crystal  symmetry  functional  volume per atom [A^3/atom]  experimental value
cubic Np3Tl  Pm-3m  HSE06  29.9  volume = 26.16 Å³/atom (diffraction)